DFT results

According to DFT (PBE), InAlO2 [R3m] (at p = 4.5 GPa) has a cell length a of 2.893 Å, a lattice parameter c of 19.43 Å, a crystallographic density D_x of 6.148 g/cm³, an avg. NN distance r_NN of 2.010 Å and a ⟨d⟩ from the In site to its 4 NNs of 2.680 Å.
At the r2SCAN meta-GGA level, Ru4GeSi3 [R3] (biaxially strained by -1.5% in the (0001) plane) shows a strain perpendicular to the (0001) plane of 0.972 %.
At the DFT (PBE) level, LuAlNb2O8 [Cm] shows a calculated E_gap of 3.20 eV.
According to r2SCAN meta-GGA, HgCdSTe [P-4m2] has a G_VRH of 11.94 GPa, a Hill Young's modulus E_H of 33.09 GPa, an elastic stiffness constant C11 of 74.95 GPa, an elastic stiffness constant C12 of 28.82 GPa and an elastic stiffness constant C13 of 42.19 GPa.
Experiment gives LiBGeO4 (I-4) a = 4.501, c = 6.898 Å. At the DFT (PBE) level, LiBGeO4 [I-4] shows a cell length a of 4.551 Å, a lattice parameter c of 6.989 Å, a crystallographic density D_x of 3.541 g/cm³ and an avg. NN distance r_NN of 1.603 Å.
According to revPBE+D3(BJ), an ultrathin sheet of BiSb5Se3Te6 (uniaxial strain of +1.5% parallel to the shortest primitive vector, no Poisson relaxation) has a valence band maximum below the vacuum level of 4.98 eV.
According to PBE0@PBE, GeZrO4 [P21/m] has a calculated E_gap of 6.28 eV.
According to DFT (PBEsol), SnSiO4 [P2] (uniaxially strained by -2% along [010]) (remark: doubtful) has a hole effective mass (harmonic mean over directions) of 5.968 m0.
In the lab, ScAs (Fm-3m) shows a = 5.487 Å (NaCl type). According to DFT (PBE), rock-salt ScAs [Fm-3m] has a crystallographic density D_x of 4.815 g/cm³, an avg. NN distance r_NN of 2.744 Å, a cell length a of 5.489 Å and a ⟨d⟩ from the Sc site to its 6 NNs of 2.744 Å.
At the r²SCAN+D4 level, Cd3Zn2S3Se2 [Cm] (remark: doubtful: it includes the strain energy of another functional's geometry) shows a formation energy per atom of -0.84 eV per atom.
According to PET-MAD-S 1.6 (machine-learned potential), Cd5Zn3S7Se [R3m] has a volume of 23.5 Å³ per atom.
According to SevenNet-l3i5 (machine-learned potential), GaAlO3 [Cm] (biaxially strained by -0.5% in the (001) plane) has a volume of 10.2 Å³ per atom.
At the SevenNet-l3i5 (machine-learned potential) level, PbGe3 [P3m1] shows a bulk modulus of 50 GPa.
At the MACE-MPA-0 (machine-learned potential) level, SrAg4BaO4 [C2] shows a formation energy per atom of -1.24 eV per atom.
According to Stillinger-Weber (force field), Cd2Zn2S3Se [P3m1] (remark: without LO-TO splitting) has a highest Γ-point phonon frequency of 431 cm^-1.
According to SevenNet-0 (machine-learned potential), Hf8C3N3 [Cm] (Cm ordered phase, 50% dissimilar pairs) has a relative energy taking the C2/m atomic ordering with 33% unlike-species pairs as zero of -8.747 meV/atom.
According to DFT-LDA, WMoSe4 [P-6m2] (biaxially strained by +1% in the (0001) plane) has a conduction-band effective mass of 0.50 m0.
According to PET-OMat-S (machine-learned potential), Ta2NbCN2 [P-6m2] (remark: without LO-TO splitting) has a highest Γ-point phonon frequency of 656 cm^-1.
According to PET-OMAD-S (machine-learned potential), Ta5NbRu6 [C2/m] has a formation energy per atom of -0.29 eV per atom.
At the DFT-LDA level, Hg2STe [P3m1] (biaxially strained by -2% in the (0001) plane) shows a strain energy E_s of 6.157 meV/atom and a mean in-plane stress σ_∥ (positive = tensile) of -1.688 GPa.
At the MACE-MPA-0 (machine-learned potential) level, Ga5Al3N8 [Cm] (biaxially strained by -2.4% in the (001) plane) shows a volume of 10.9 Å³ per atom.
In experiments on BN (F-43m), the volume is 5.91 Å³/atom (diffraction). At the vdW-DF2 level, BN [P-6m2] shows a volume of 9.6 Å³ per atom.
At the PBE+D3(BJ) level, VHfTaSe6 [P3m1] (biaxially strained by +3% in the (0001) plane) shows a net magnetization of 0.13 μB per atom.
At the DFT (PBEsol) level, V2FeAu [P4/mmm] shows a DOS near E_F (about ±0.2 eV) of 1.397 states/eV per atom, an average electron speed at the Fermi level of 2.447 10⁵ m/s, a spin polarization P close to the Fermi level of 14.13 % and a maximum spin magnetic moment on a single atom of 1.137 Bohr magnetons.
According to DFT (PBEsol), In3N2P [P3m1] has a DOS near E_F (about ±0.4 eV) of 0.100 states/eV per atom.
At the r2SCAN meta-GGA level, Hf5CuSn3 [P63/mcm] (biaxially strained by -1% in the (0001) plane) shows a DOS near E_F (about ±0.4 eV) of 0.670 states/eV per atom, a strain energy E_s of 3.699 meV/atom and a mean in-plane stress σ_∥ (positive = tensile) of -3.052 GPa.
According to DFT (PBE), Mg3Y2As4 [P-43m] has a formation energy per atom of -0.76 eV per atom.
According to DFT (PBE), In4GeO8 [C2/m] (remark: doubtful: it includes the strain energy of another functional's geometry) has a formation energy per atom of -1.46 eV per atom.
At the DFT (PBE) level, BaTiS3 [R3m] shows a formation energy per atom of -1.63 eV per atom.
According to PET-MAD-S 1.6 (machine-learned potential), Si3Ge3N8 [C2] has a bulk modulus of 242 GPa.
At the DFT (PBE) level, tetragonal Nb4N3 (biaxially strained by -1.5% in the (110) plane) shows a strain perpendicular to the (110) plane of 1.208 %.
According to DFT-LDA, Ga3AlB2N6 [Cm] has a conduction-band effective mass of 0.38 m0.